In (001) (#213), 4.0 Å thick by HSE06 → calculated band gap 0.00 eV [measured: bulk In (I4/mmm): band gap 0 eV (a metal, no gap)]
MgTaNi₂ (110) (#123), 6.5 Å thick by PET-OMat-S (machine-learned potential) → surface energy 1.63 J m⁻²
Ti2Nb8Ge3Si3 (P1), neutral H interstitial, 32-atom cell, from the pure elements by PBEsol → ΔEf -0.42 eV
CsRb4I5 (Immm), (001) surface, 13.0 Å film by PBEsol → E_vac − E_VBM 5.18 eV
Sc2HfZn6 (P6/mmm), neutral Zn vacancy, 27-atom cell by HISS → near-Fermi-level density of states (DOS, window half-width ≈ 0.4 eV) 0.490 states/eV per atom
Cd₂SnGeAs₄ (#82), neutral cadmium vacancy defect (Vac_Cd) (site 1 of 2), 32-atom cell, μi = μi(pure element) by BEEF-vdW (remark: doubtful) → ΔEf 1.94 eV
GaAlTe3 (Cc) by HSE06 → average electron effective mass 0.23 m_e
Mn2Fe3Co4Ni3 (Cm), neutral Ni-on-Fe antisite (next to 5 Co, 6 Fe and 1 Ni), 36-atom cell, from the pure elements by PET-OMat-S (machine-learned potential) → ΔEf -0.27 eV
NbW₃S₃Se₅ (#156), chlorine incorporated on the sulfur sublattice (Cl_S) (site 1 of 3), 1 in every 9 substituted by r²SCAN+D3(BJ) → near-Fermi-level density of states (DOS, window half-width ≈ 0.4 eV) 0.302 states/eV per atom
Rb₄KH₅ (#166), neutral hydrogen vacancy defect (Vac_H) (site 2 of 3), 40-atom cell, μi = μi(pure element) by r²SCAN+D4 → ΔEf 1.07 eV
Ti₆Si₂C (#189) by WC → near-Fermi-level density of states (DOS, window half-width ≈ 0.4 eV) 0.564 states/eV per atom
Mg5Rh6Bi (C2/m), neutral Mg vacancy (site 2 of 3), 36-atom cell by r2SCAN → mean outward displacement of first-shell atoms from the defect site -0.067 Å, largest displacement of a host atom 0.084 Å